Simulation summary

ZrTi₂Os₃ (space group P-3m1) | PET-OMAD-S (machine-learned potential) | cell volume per atom 15 Å^3/atom
SrCaCd (space group P4/nmm) | r2SCAN | D(E) averaged from about 0.2 eV below to about 0.2 eV above EF 0.976 states/eV per atom
Sc₄BiSb₃Te₄ (space group I4mm) | optB88-vdW | D(E) averaged from about 0.4 eV below to about 0.4 eV above EF 0.525 states/eV per atom
Mg3CdHg2S6 (space group C2/m) | r2SCAN (remark: doubtful: it includes the strain energy of another functional's geometry) | ΔHf -0.9 eV per atom
Na₂PbSe₂O₈ (space group R-3m) | MACE-MPA-0 (machine-learned potential) | lowest q = 0 optical phonon frequency ν_opt (minus sign if imaginary) -65.37 cm⁻¹
CaPb₃ (space group Pm-3m) | r2SCAN | cell volume per atom 30 Å^3/atom [measured: volume = 29.25 Å³/atom (diffraction)]
ScMgAlO₄ (space group R3m) | PET-OMAD-S (machine-learned potential) | mean κ_lat (T = 300 K) 15.41 W/(m·K) | κph(300 K) perpendicular to the c axis 17.90 W/(m·K) | κph ∥ c at 300 K 10.44 W/(m·K) | mean phonon thermal conductivity κph at 300 K, excluding phonon-isotope scattering 15.50 W/(m·K) [measured: ScMgAlO4 (R-3m): thermal conductivity = 4.2 W/(m K) (295 K, laser flash); ScMgAlO4 (R-3m): thermal conductivity = 6.2 W/(m K) (295 K, dc heated bar)]
Lu₄Au₃Li (space group P4/mmm) | r2SCAN | single-crystal elastic constant C33 91.74 GPa | single-crystal elastic constant C44 36.07 GPa | Poisson's ratio (Hill) 0.275 | aggregate compressional wave velocity VP 3.092 km/s | transverse acoustic velocity vT in polycrystalline form 1.723 km/s | θD from the mean sound velocity 203.7 K
ZnIn2SnO6 (space group R3) | r2SCAN0 | calculated VBM–CBM gap 4.1 eV
CsNO3 (space group Pmmn), +2% biaxial strain in the (100) plane | HSE06 | calculated minimum direct energy gap 5.210 eV
Rb₂LiSbCl₆ (space group Fm-3m) | CAM-B3LYP | calculated minimum direct energy gap 6.949 eV
Mo₂AlRh (space group Cmmm) | HSE06 | lowest q = 0 optical phonon frequency ν_opt (minus sign if imaginary) 80.59 cm⁻¹
In₄NSbPAs (space group Cm), uniaxial [010] strain of -0.75% | r2SCAN | lowest q = 0 optical phonon frequency ν_opt (minus sign if imaginary) 40.58 cm⁻¹
GaB3As3Sb (space group P3m1) | optB88-vdW | GH 74.46 GPa | Hill Young's modulus EH 175.6 GPa | single-crystal elastic constant C11 194.6 GPa | single-crystal elastic constant C12 41.65 GPa | single-crystal elastic constant C13 25.38 GPa | single-crystal elastic constant C33 250.2 GPa
Pd5Au2Cu (space group I4/mmm) | SevenNet-0 (machine-learned potential) | single-crystal elastic constant C44 61.56 GPa | Poisson's ratio (Hill) 0.392 | aggregate compressional wave velocity VP 4.045 km/s | transverse acoustic velocity vT in polycrystalline form 1.708 km/s | θD from the mean sound velocity 229.7 K
ZnCu7 (space group Fm-3m) | GFN1-xTB (tight binding) (remark: without LO-TO splitting) | highest Γ-point phonon frequency 138 cm⁻¹
Ti₅Si (space group R32) | HSE12s (remark: without LO-TO splitting) | highest Γ-point phonon frequency 401 cm⁻¹
YZnIn₂ (space group P4/mmm) | PET-OMat-S (machine-learned potential) | GH 28.70 GPa | Hill Young's modulus EH 73.06 GPa | single-crystal elastic constant C11 82.11 GPa | single-crystal elastic constant C12 40.88 GPa | single-crystal elastic constant C13 36.31 GPa | single-crystal elastic constant C33 90.87 GPa
Na2PbI4 (space group Cmmm), +2.4% biaxial strain in the (001) plane, other dimensions held | PBEsol | lowest q = 0 optical phonon frequency ν_opt (minus sign if imaginary) 30.22 cm⁻¹ | ε∞ (isotropic average) 4.214 | n_avg (long-wavelength limit, mean over directions) 2.053
Hf₆Nb₂VIn₃ (space group Cmmm) | PBEsol | magnetization M 0.1 μB per atom
Lu₃BiO₃ (space group C2/m) | MACE-MPA-0 (machine-learned potential) (remark: doubtful: it relaxed to a cell whose proportions differ from the given one's by over 8%) | cell volume per atom 18 Å^3/atom
palladium dioxide (PdO₂) (space group P-3m1) | LDA+U (remark: without LO-TO splitting) | highest Γ-point phonon frequency 599 cm⁻¹
ScGaWO6 (space group P-31c) | PBEsol | highest zone-center phonon frequency of the computed cell 802.4 cm⁻¹
Li₂BaTe₂ (space group I4/mmm) | PBEsol+D3(BJ) | calculated minimum direct energy gap 0.967 eV
NbPd₂Cu (space group P4/mmm) | PBEsol+SOC | D(E) averaged from about 0.2 eV below to about 0.2 eV above EF 1.872 states/eV per atom
KP₃ (space group I4/mcm) | PBEsol (remark: doubtful) | total (electronic + ionic) dielectric constant 9
Y₂ZnIn (space group P4/mmm), uniaxial [001] strain of -1.2% | HISS | cell volume per atom 25 Å^3/atom
La₂TeH₄ (space group R-3m) | HSE06 | ΔHf -1.0 eV per atom
LiNbS₃ (space group R3c) | MS2 | harmonic average of the effective mass of holes over crystal directions 0.791 m₀
In₄O₄I₃Br (space group Cm) | HSE06+D3(BJ) | cell volume per atom 22 Å^3/atom
VF₂Cl₂ (space group P2/c), at 6 GPa | HISS | maximum local spin moment 0.884 μ_B
PbCdSn₂Se₄ (space group C2/m) | PBEsol | GH 23.64 GPa | Hill Young's modulus EH 62.25 GPa | Poisson's ratio (Hill) 0.317 | aggregate compressional wave velocity VP 3.551 km/s | transverse acoustic velocity vT in polycrystalline form 1.839 km/s